First-principles data

When CeCo₃B₂ [P6/mmm] is calculated with HSE06+D3, the energy of formation is -0.3 eV per atom. Experiment gives MnF2 (P42/mnm) a formation enthalpy of -189 kcal/mol (single crystal, 298 K). We ran HSE06 hybrid DFT on rutile MnF2 [P42/mnm] and found that its energy of formation is -2.9 eV per atom. In the lab, TlAgTe2 (I-4m2) shows a formation enthalpy of -62.1 kJ/mol (298 K, EMF). We ran B3LYP on TlAgTe₂ [I-4m2] and found that its energy of formation is 0.0 eV per atom. We ran HSEsol on AgPd(IO₃)₃ [P-1] and found that its energy of formation is -0.3 eV per atom. When spinel CuRh2S4 [Fd-3m] is calculated with r2SCAN0, the energy of formation is -0.7 eV per atom. When La₂Ti₂O₇ [P2₁] is calculated with vdW-DF3-opt2, the energy of formation is -3.6 eV per atom. We ran revTPSS on Tl2BiP2S7 [C2/c] and found that its energy of formation is -0.4 eV per atom. We ran HSE06 hybrid DFT on Ba₂CuTeO₆ [C2/m] and found that its energy of formation is -1.9 eV per atom. In experiments on CuCl (F-43m), the formation enthalpy is -0.698 eV/atom (zincblende, 298 K). When zinc blende CuCl is calculated with rVV10, the energy of formation is -0.5 eV per atom. When EuIr₂Si₂ [I4/mmm] is calculated with vdW-DF-cx, the energy of formation is -1.0 eV per atom. We ran HSE06 hybrid DFT on Zn₂GeO₄ [R-3] and found that its energy of formation is -1.7 eV per atom. We ran DFT (PBEsol) on Lu₅Sn₃ [P6₃/mcm] and found that its energy of formation is -0.7 eV per atom. We ran r2SCAN+D4 on hambergite (Be₂(BO₃)(OH)) and found that its energy of formation is -2.6 eV per atom. Experimentally, Y2S3 (P21/m) has a formation enthalpy of -1180 kJ/mol (298 K). When delta-Y₂S₃ [P2₁/m] is calculated with DFT (PBEsol), the energy of formation is -2.1 eV per atom. Experimentally, Sc5Si3 (P63/mcm) has a formation enthalpy of -719.1 kJ/mol (solute-solvent drop calorimetry at 1473 K). When Sc₅Si₃ [P6₃/mcm] is calculated with MACE-MPA-0 (a learned potential that was trained on PBE), at its own relaxed structure and not DFT's, the energy of formation is -0.8 eV per atom. We ran AM05 on HgCr₂Se₄ [Fd-3m] and found that its energy of formation is -0.4 eV per atom. Measurements on PbCrO4 (P21/c) find a formation enthalpy of -217.7 kcal/mol, or -1.573 eV/atom (298 K). We ran PBE0 on monoclinic PbCrO₄ and found that its energy of formation is -1.4 eV per atom. When Heusler Ni₂NbGa is calculated with revPBE, the energy of formation is -0.3 eV per atom. We ran HSE06 hybrid DFT on defect chalcopyrite CdGa2S4 [I-4] and found that its energy of formation is -0.8 eV per atom. When AlB2-type YB₂ is calculated with PET-MAD (a learned potential that was trained on r2SCAN), at its own relaxed structure and not DFT's, the energy of formation is -0.7 eV per atom. In the lab, SnF4 (I4/mmm) shows a formation enthalpy of -1188 kJ/mol (298.15 K). When SnF₄ [I4/mmm] is calculated with r2SCAN+D4, the energy of formation is -2.7 eV per atom. Experimentally, FeTe2 (Pnnm) has a formation enthalpy of -17.2 kcal/mol (298 K). When marcasite FeTe₂ [Pnnm] is calculated with BLYP, the energy of formation is 0.0 eV per atom. We ran revPBE on monoclinic perovskite BiMnO₃ [C2/c] and found that its energy of formation is -1.3 eV per atom. We ran r2SCAN meta-GGA on half-Heusler TiNiSb and found that its energy of formation is -0.6 eV per atom. When MnGeAs2 [I-42d] is calculated with LAK, the energy of formation is -0.2 eV per atom. Experimentally, TlS (I4/mcm) has a formation enthalpy of -52.72 kJ/mol (298 K). When tetragonal TlS [I4/mcm] is calculated with r2SCAN-L, the energy of formation is -0.3 eV per atom. We ran HSE06+D3 on D022 NbAl3 [I4/mmm] and found that its energy of formation is -0.5 eV per atom. When Li₂In₂SiS₆ [Cc] is calculated with BEEF-vdW, the energy of formation is -0.9 eV per atom. Measurements on TiAl (P4/mmm) find a formation enthalpy of -0.377 eV per atom. We ran revPBE on γ-TiAl [P4/mmm] and found that its energy of formation is -0.4 eV per atom. When HfAu₂ [I4/mmm] is calculated with BEEF-vdW, with its ensemble's spread, the energy of formation is -0.5 eV per atom. Experimentally, AgF (Fm-3m) has a formation enthalpy of -204.6 kJ/mol (rock salt (B1), 298.15 K). We ran OFR2 on rock salt AgF and found that its energy of formation is -0.9 eV per atom. When C15 HoIr₂ is calculated with r2SCAN+D4, the energy of formation is -0.9 eV per atom.